Calculated properties

1. ordered Cd₀.₅Hg₀.₅Se (space group P4̄m2): PBE0 calculated Eg 1.20 eV
2. InAl3O6 (space group Cm), +1% biaxial strain in the (001) plane: PBE+D3(BJ) calculated Eg 2.90 eV
3. AuSbO2 (space group P3m1): HSE06@PBE calculated Eg 2.32 eV
4. MgO₃Pb (space group R3c): GW (G0W0@PBE) calculated Eg 1.76 eV
5. ordered LiZn₀.₅Cd₀.₅P (space group P4̄m2): HSE06@PBE calculated Eg 1.73 eV
6. Sb₂Se₃ (space group Pnma), (100)-plane biaxial strain: -1%: DFT-LDA calculated Eg 0.54 eV [measured: unstrained Sb2Se3 (orthorhombic, Pnma): band gap = 1.2 eV (0 K, approximate)]
7. ordered MgZr₀.₅Ti₀.₅O₃ (space group P4mm): DFT (PBE) calculated Eg 2.96 eV
8. ordered Ge₀.₂₅Si₀.₇₅ (space group Imm2), (010)-plane biaxial strain: +1%: PBE0@PBE calculated Eg 1.47 eV
9. AgAlSSe (space group R3m), +1.5% biaxial strain in the (0001) plane: HSEsol calculated Eg 0.25 eV
10. PbTe (space group Fm-3m), at 4 GPa: DFT (PBEsol) calculated Eg 0.47 eV [measured: PbTe (rock salt, Fm-3m) at ambient pressure: band gap = 0.19 eV (4 K, earlier experiment)]
11. InAlAsP (space group Pmm2), +1% uniaxial strain along [100]: PBE0@PBE calculated Eg 2.26 eV
12. ordered Rb₀.₅Li₀.₅BiO₂ (space group C2): HSE06@PBE calculated Eg 3.33 eV
13. 8H-ZnS (space group P63mc), started as P63mc (form 1): DFT (r2SCAN) calculated Eg 2.53 eV [measured: band gap = 3.83 eV (8H)]
14. 2H-CSi: HSE06@PBE calculated Eg 3.21 eV [measured: band gap = 3.2 eV (2H)]
15. HfN₄TaZr₂ (space group P4mm), cell parameters taken from HfZr₂VN₄: BLYP calculated Eg 0.00 eV
16. Sr2TiSnO6 (space group P4/mmm): PBE0 calculated Eg 4.08 eV
17. B6N5As (space group P-6m2): HSE06@PBE calculated Eg 0.59 eV
18. MoS₆W₂, 2D slab, isotropic in-plane strain of -1%: DFT (PBEsol) calculated Eg 1.91 eV
19. zinc-blende BN: WC calculated Eg 4.34 eV [measured: band gap = 6.4 eV (zincblende, 300 K)]
20. Br₂Cu₃O₄Sr₂ (space group I4/mmm), under uniaxial strain of +1% in the [001] direction, other dimensions fixed: DFT (r2SCAN) calculated Eg 0.00 eV
21. rhombohedral LiNbO₃ (space group R3c), initial space group R3c: DFT (PBEsol) calculated Eg 3.47 eV [measured: band gap = 4.2 eV (trigonal, single crystal)]
22. AlCo₄Mo (space group F4̄3m): DFT (PBEsol) calculated Eg 0.00 eV
23. Mo2Se3Te (space group P-3m1): HSE06@PBE calculated Eg 0.73 eV [measured: Mo2Se3Te (alloy, P63/mmc): optical gap = 1.42 eV (1 layer, photoluminescence peak)]
24. PSe₃Sn (space group P2₁/c): DFT (PBE) calculated Eg 1.29 eV [measured: band gap = 1.73 eV (single crystal)]